Compound; Space group; Case; measured; Theory; Volume [Å³ per atom]
defect chalcopyrite Ga2ZnSe4; I-4; -; -; GGA-PBEsol; 23.5
NaNCO; R3m; -; volume 13.93 Å³/atom (diffraction); r²SCAN; 13.8
AlGa2Sb3; I-4m2; -; -; LDA; 27.9
SnPb2S2Se; I4/mmm; -; -; LDA; 24.8
A-type La2O3; -; -; La2O3 (Ia-3): volume 18.62 Å³/atom (diffraction); GGA-PBEsol; 16.0
alpha-Sn; Fd-3m; -; volume 34.19 Å³/atom (diffraction); GFN1-xTB (tight binding); 34.4
half-Heusler TiCoSb; F-43m; -; -; LDA; 15.9
ScInN2; R3m; +0.8% biaxial strain in the (0001) plane; -; LDA; 14.6
geversite (PtSb2); -; -; volume 22.28 Å³/atom (diffraction); GGA-PBEsol; 22.5
hexagonal close-packed La; -; -; La (Fm-3m): volume 37.03 Å³/atom (diffraction); MACE-MPA-0 (machine-learned potential); 37.4
cubic Na3Sb; -; -; Na3Sb (P63/mmc): volume 29.48 Å³/atom (diffraction); SevenNet-l3i5+D3(BJ) (machine-learned potential); 24.8
cubic Rb2Se; -; -1.2% biaxial strain in the (001) plane; unstrained Rb2Se (Fm-3m): volume 42.97 Å³/atom (diffraction); PET-MAD-S 1.6 (machine-learned potential); 42.5
BiLa4Sb3; Pm-3m; -; -; GGA-PBEsol; 33.9
ordered Mg0.5Zn0.5O; R-3m; -0.75% biaxial strain in the (11-20) plane; -; rigid-ion Morse (force field); 9.2
Ge2SiC; P-4m2; +1.5% biaxial strain in the (001) plane; -; GGA-PBE; 17.3
HfNiSi; F-43m; at 4 GPa; -; PET-OMat-S (machine-learned potential); 15.6
YPtSb; F-43m; -; volume 23.05 Å³/atom (diffraction); rSCAN; 23.8
GaCaSiH; P3m1; +3% biaxial strain in the (0001) plane; unstrained GaCaSiH (P3m1): volume 17.26 Å³/atom (diffraction); GGA-PBEsol; 17.1
famatinite-type In0.25Ga0.75P; -; -; -; GFN1-xTB (tight binding); 23.1
α-GaN; -; +0.75% biaxial strain in the (0001) plane; unstrained GaN (P63mc): volume 11.52 Å³/atom (diffraction); Stillinger-Weber (force field); 11.6
GaPt5P; P4/mmm; -; -; optB88-vdW; 15.7
ordered Sr0.5Ca0.5O; P4/mmm; -; -; TPSS; 15.8
rock-salt ZrC; Fm-3m; -; volume 12.98 Å³/atom (298 K, diffraction); GGA-PBE; 13.0
ilmenite-type MgGeO3; R-3; at 12 GPa; MgGeO3 (R-3) at ambient pressure: volume 9.67 Å³/atom (diffraction); LDA; 9.0